DFT results

PET-OMat-S (machine-learned potential) predicts that orthorhombic CoCuSi$_2$(010) surface in #31 (5.2 Å thick) has a surface energy of 1.66 J/m^2.
MS2 predicts that rhombohedral Ag$_2$TiWO$_6$ in #146 has an atomic volume of 11.6 Å³/atom.
In experiments on TaPbSe2 (P-6m2), the band gap is 0 eV (a metal, no gap). r2SCAN predicts that hexagonal TaPbSe$_2$ in #187 has a calculated bandgap energy of 0.00 eV.
LDA predicts that Cu3NiZn4 in I4/mmm has a near-Fermi-level density of states (DOS, window half-width ≈ 0.4 eV) of 0.317 states/eV per atom.
r2SCAN+D3(BJ)-ATM predicts that trigonal Pd$_3$CuSn$_4$(10$\bar{1}$0) surface in #164 (7.1 Å thick) has an E$_{vac}$ − E$_F$ of 4.23 eV.
PET-MAD-S 1.6 (machine-learned potential) gives cubic SrTe$_2$ in #205 an atomic volume of 40.9 Å³/atom.
In the lab, Ge (Fd-3m) shows a = 5.658 Å (diamond, table headed low temperature). PBEsol predicts that germanium has a cell length a of 5.676 Å.
PBE gives rhombohedral HfTaC$_2$(11$\bar{2}$0) surface in #166 (8.0 Å thick) a near-Fermi-level density of states (DOS, window half-width ≈ 0.2 eV) of 0.272 states/eV per atom.
PBE gives cubic VAg$_3$ in #221 a formation enthalpy of 0.33 eV/atom.
PBE gives trigonal ordered Sc$_{0.5}$Al$_{0.5}$N(11$\bar{2}$0) surface in #156 (5.0 Å thick) a calculated bandgap energy of 1.69 eV.
PBEsol predicts that a neutral missing N atom (next to 4 Ta and 2 W) in orthorhombic TaWN$_2$ in #25 (supercell size: 32 atoms) has a near-Fermi-level density of states (DOS, window half-width ≈ 0.4 eV) of 0.348 states/eV per atom.
Experiment gives CdI2 (P3m1) a volume of 35.47 Å³/atom (diffraction). PBE+D3(BJ) gives 6H-cadmium iodide in #164 an atomic volume of 35.5 Å³/atom.